DFT results

CdCu2GeSe3Te [No. 8], ε_[010] = -1%, uniaxial | DFT (LDA) | volume: 23.4 Å³ per atom
MgZn3Se3Te [Amm2], -3% biaxial strain in the (001) plane | DFT-r2SCAN | lowest optical phonon at the zone centre (negative if imaginary): 45.74 cm⁻¹ | mean electronic relative permittivity: 6.172 | long-wavelength refractive index (mean over directions): 2.484
TiTa4 [R-3m], -1.2% biaxial strain in the (0001) plane | mBEEF | volume: 17.0 Å³ per atom
MnCs2Cl5Br [No. 107] | DFT-HSE06 | lattice constant a: 7.503 Å | lattice constant c: 10.40 Å | density: 3.279 g/cm³ | mean distance to the nearest neighbour: 2.626 Å
CdRbSbF6 [No. 149] | DFT-r2SCAN | density: 3.960 g/cm³ | mean distance to the nearest neighbour: 2.281 Å | lattice constant a: 6.053 Å | mean distance from the Sb site to its 6 nearest neighbours: 2.204 Å
AlMg2Hg3Y3La3 [No. 44] | DFT-PBEsol | density of states within about 0.4 eV of the Fermi level: 0.941 states/eV per atom | shear modulus (Hill average): 20.05 GPa | Young's modulus (Hill average): 53.54 GPa | Poisson's ratio (Hill average): 0.335 | longitudinal speed of sound in a polycrystal: 3.390 km/s | transverse speed of sound in a polycrystal: 1.689 km/s
Sb2Ga2Al3As7 [No. 160] | DFT-PBEsol | volume: 25.4 Å³ per atom
BiSbIn2O6 [No. 31], ε_[001] = -1%, uniaxial | optB88-vdW | volume: 14.2 Å³ per atom
InHg2Y3 [No. 123] | r2SCAN+SOC | volume: 25.6 Å³ per atom
Sn2Cd2Sr [No. 139] | DFT-PBEsol | formation energy: -0.34 eV per atom
Hg3BeSeTe3 [No. 160] | DFT-PBEsol | shear modulus (Hill average): 15.75 GPa | Young's modulus (Hill average): 42.49 GPa | elastic constant C11: 66.73 GPa | elastic constant C12: 34.03 GPa | elastic constant C13: 33.77 GPa | elastic constant C33: 87.55 GPa
AlSc3O [No. 194] | DFT-PBEsol | resistivity at 300 K: 90.3 μΩ cm
AlInAu2S2Se2 [No. 1] | DFT-PBEsol | elastic Debye temperature: 171.8 K
Zn2MgO3 [No. 71] | PET-OMAD-S (machine-learned potential) | mean lattice thermal conductivity at 300 K: 9.476 W/(m K) | mean lattice thermal conductivity at 300 K with a single isotope of each element: 9.595 W/(m K)
Rb2AgAlI6 [Fm-3m] | HISS | calculated band gap: 1.19 eV
Co3KCs2Se6 [No. 12], biaxially strained by +2.4% in the (100) plane | DFT-r2SCAN | volume: 23.6 Å³ per atom
TiCa6S8 [No. 225] | DFT-HSE06 | formation energy: -2.14 eV per atom
PdTiSi2 [No. 31] | DFT-PBEsol | elastic Debye temperature: 388.1 K
YRh2AlGa [Fmm2] | DFT-HSE06 | calculated band gap: 0.00 eV
Ca3Sr3As4P2 [P-62m] | PET-OMAD-S (machine-learned potential) | bulk modulus: 47 GPa
ZnAgNaS2 [No. 156] | DFT-HSE06 | calculated band gap: 0.77 eV
antimony tribromide [No. 2] | r2SCAN+D3(BJ) | volume: 36.1 Å³ per atom [observed: SbBr3 (P212121): volume = 34.39 Å³/atom (diffraction)]
InAl2Y6Ag3 [No. 71], keeping the Mg3Y6Al2In lattice | rev-vdW-DF2 | calculated band gap: 0.00 eV
ZrGaAl2 [I4/mmm] | SCAN | density of states within about 0.2 eV of the Fermi level: 0.295 states/eV per atom | mean Fermi velocity: 7.099 10⁵ m/s